Within PBEsol, rock-salt ScSe (ε_biax = -4.5% in the (111) plane) is found to have a volume of 19.0 Å³/atom. When unstrained ScSe (Fm-3m) is measured, the volume is 20.09 Å³/atom (diffraction).
Zn₂Be₂STe₃ (Pmm2) (P = 2 GPa) was studied in PBEsol+U, where its volume equals 21.7 Å³/atom.